1. Fe1 Li1 O8 S2 (No. 12), at 6 GPa: PBEsol0 magnetic moment 0.42 μB per atom
2. Co6 Fe5 Ti1 (No. 10), +2.25% shear strain between [001] and [010]: DFT-LDA magnetic moment 1.75 μB per atom
3. manganese thiophosphate (No. 12), +0.8% biaxial strain in the (001) plane: optB88-vdW magnetic moment 0.00 μB per atom
4. Mn1 Zn1 (No. 221): GGA-PBE (remark: not the ground state) magnetic moment 1.43 μB per atom
5. Co7 Mn1 (No. 123): GGA-PBE magnetic moment 1.39 μB per atom
6. ferrite (elemental iron): GGA-PBE magnetic moment 2.19 μB per atom; vs observed: saturation moment per atom = 2.217 μB
7. CoBi2O6 (P1): PBE+U magnetic moment 0.18 μB per atom
8. beta-cobalt metal: GGA-PBE magnetic moment 1.65 μB per atom; vs observed: saturation moment per atom = 1.753 μB (fcc, 0 K)
9. Li1 Mn1 O4 Ru1 (No. 74): PBE+U magnetic moment 0.29 μB per atom
10. ilmenite-type SnMnO3 (R-3), at 7.5 GPa: r2SCAN+rVV10 magnetic moment 0.00 μB per atom
11. Ce1 La1 Mg2 (No. 225): DFT-LDA magnetic moment 0.23 μB per atom
12. Mo1 S4 V1 (No. 187), +0.5% biaxial strain in the (0001) plane: LDA (VWN) magnetic moment 0.00 μB per atom
13. Mo1 Sn1 Te8 Zr2 (No. 10): rVV10 (remark: not the ground state) magnetic moment 0.07 μB per atom
14. F9 K3 Ni2 (No. 194): PBE+U magnetic moment 0.43 μB per atom
15. Co2 Mn1 O8 P2 (No. 14): r2SCAN meta-GGA magnetic moment 0.00 μB per atom
16. Ag2 Pt3 Ru5 (No. 65): RPBE magnetic moment 0.14 μB per atom
17. Cu2 Ga1 O8 Sc3 (No. 166), -1.5% biaxial strain in the (11-20) plane: GGA-PBE magnetic moment 0.14 μB per atom
18. nickel: GGA-PBE magnetic moment 0.61 μB per atom; vs observed: saturation moment per atom = 0.606 μB (fcc, 0 K)
19. Ba2SrIrO6 (Fm-3m), -3% uniaxial strain along [001]: r2SCAN meta-GGA (remark: not the ground state) magnetic moment 0.30 μB per atom
20. Mg23Eu6Si (Fm-3m): PBE+U magnetic moment 0.00 μB per atom
21. Cr4 Mg1 Ni1 O8 (No. 216): SCAN magnetic moment 1.00 μB per atom
22. B2 Mn1 Ta1 (No. 38), +1.5% biaxial strain in the (010) plane, other dimensions held: PW91 magnetic moment 0.43 μB per atom
23. PdNi2 (Immm): AM05 magnetic moment 0.58 μB per atom
24. vanadium(IV) sulfide, 2D slab, on the lattice of SnS2: HSEsol magnetic moment 0.33 μB per atom
25. CoRu2 (P-3m1): GGA-PBE magnetic moment 0.33 μB per atom
26. O6 Pb1 Ru2 Sr1 (No. 225): GGA-PBE (remark: doubtful) magnetic moment 0.36 μB per atom
27. B2 Cr1 Zr2 (No. 127), spins ferromagnetic: GGA-PBE magnetic moment 0.18 μB per atom
28. Fe1 La1 O6 Sr1 Ti1 (No. 216), on the lattice of BaLaFeTiO6: SCAN magnetic moment 0.50 μB per atom
29. manganese bismuthide (No. 194), +2.4% biaxial strain in the (0001) plane: GGA-PBEsol magnetic moment 1.69 μB per atom; vs observed: unstrained MnBi (P63/mmc): saturation moment per atom = 2.05 μB (5 K, SQUID magnetometry)
30. C6 Co2 Eu5 (No. 166): PBE+U magnetic moment 2.81 μB per atom
31. CoGa (Pm-3m), on the lattice of CoFe: optB86b-vdW magnetic moment 0.00 μB per atom
32. B3 Co1 Mo2 W1 (No. 63): GGA-PBE magnetic moment 0.00 μB per atom